Q: What does DFT-r2SCAN give for epsilon-H2Zr (I4/mmm, tetragonal)?
A: The density of states within about 0.2 eV of the Fermi level is 0.199 states/eV per atom and the mean Fermi velocity is 4.509 10⁵ m/s.

Q: What does DFT (LDA) give for a sheet of HfNbSeSTe2 (+2.4% uniaxial strain in its plane, at right angles to a shortest lattice vector) (remark: doubtful)?
A: The density of states within about 0.2 eV of the Fermi level is 0.632 states/eV per atom.

Q: What does SevenNet-l3i5 (machine-learned potential) give for the tin sulfide SnS (Pnma, orthorhombic) (uniaxial [001] strain of +2%)?
A: The lowest optical phonon at the zone centre (negative if imaginary) is 26.26 cm⁻¹.

Task: estimate the DFT (LDA) result for Al2CGeMg (P3m1, trigonal) (uniaxial [0001] strain of +2.4%).
Answer: density of states within about 0.2 eV of the Fermi level 0.208 states/eV per atom, energy relative to the unstrained cell 2.854 meV/atom and uniaxial stress, positive in tension 1.868 GPa

Task: estimate the DFT-PBE result for the potassium mercury phosphide K4HgP2 (R-3m, rhombohedral) (remark: without LO-TO splitting).
Answer: top optical phonon 312 cm-1
Measurements on it find a highest zone-centre phonon of 341 cm⁻¹ (powder, far-infrared absorption).

Task: estimate the EAM (force field) result for FeCo2Pt intermetallic (Pmmm, orthorhombic).
Answer: volume 12 Å³/atom

Q: What does PBEsol+U give for the barium lead zirconium oxide BaPbZr2O6 (Amm2, orthorhombic)?
A: The calculated band gap is 3.4 eV.

Task: estimate the AM05 result for the tungsten molybdenum nitride WMoN2 (P-3m1, trigonal) (uniaxial [0001] strain of +1.5%).
Answer: calculated band gap 0.0 eV

Task: estimate the DFT-r2SCAN result for RuN (F-43m).
Answer: calculated band gap 0.0 eV

Q: What does rev-vdW-DF2 give for O6Pb3S (P21/m, monoclinic)?
A: The volume is 17 Å³/atom.
Experiment gives it a volume of 16.23 Å³/atom (diffraction).

Task: estimate the DFT-PBE result for Cu.
Answer: density of states within about 0.2 eV of the Fermi level 0.297 states/eV per atom and mean Fermi velocity 10.91 10⁵ m/s

Q: What does LAK give for HfNbSi4 (Amm2) (remark: doubtful: it includes the strain energy of another functional's geometry)?
A: The energy of formation is -0.4 eV/atom.

Task: estimate the DFT-PBE result for spinel Al2S4Zn (uniaxial [110] strain of +1.6%).
Answer: mean electron mass 0.34 m_e

Task: estimate the DFT-PBEsol result for WSiC2 (P3m1) (+0.5% biaxial strain in the (0001) plane).
Answer: volume 12 Å³/atom

Task: estimate the HSE06@PBE result for Mo4SeTe7 (P3m1, trigonal).
Answer: calculated band gap 0.9 eV

Q: What does DFT-PBEsol give for the scandium aluminum nitride ScAlN2 (C2/m, monoclinic) (+1.6% (010) biaxial strain, out-of-plane dimension fixed)?
A: The lowest optical phonon at the zone centre (negative if imaginary) is 149.6 cm⁻¹ and the mean electronic relative permittivity is 8.160.

Task: estimate the AM05 result for MnNbSi2 (P21).
Answer: calculated band gap 0.0 eV

Task: estimate the PBE+D3(BJ)-ATM result for the niobium oxide NbO2 (I41/amd, tetragonal) ((001) plane strained biaxially by -1%).
Answer: volume 12 Å³/atom
Measurements on unstrained NbO2 (I41/a) find a volume of 11.71 Å³/atom (diffraction).

Task: estimate the DFT-HSE06 result for the rubidium sodium bromide Rb3Na2Br5 (I4/mmm, tetragonal) ((001) plane strained biaxially by +1.5%).
Answer: calculated band gap 4.9 eV

Q: What does DFT-PBEsol give for rutile GeO2?
A: The calculated band gap is 2.0 eV.
When it is measured, the band gap is 4.68 eV (rutile).

Q: What does SevenNet-0 (machine-learned potential) give for PbFeO3 (Pm-3m)?
A: The volume is 12 Å³/atom.

Q: What does DFT-PBE give for BrHgPSr (Pmm2, orthorhombic) (uniaxial [001] strain of -2%)?
A: The lowest optical phonon at the zone centre (negative if imaginary) is 36.00 cm⁻¹.

Task: estimate the SevenNet-l3i5 (machine-learned potential) result for mu-Fe7Nb6 (R-3m, rhombohedral) ((0001) plane strained biaxially by -1%).
Answer: volume 14 Å³/atom

Q: What does DFT-PBE give for the silver copper chloride AgCuCl2 (R-3m, rhombohedral) (remark: doubtful: the gap is so narrow that the bands may be crossed or inverted)?
A: The calculated smallest direct gap is 0.064 eV.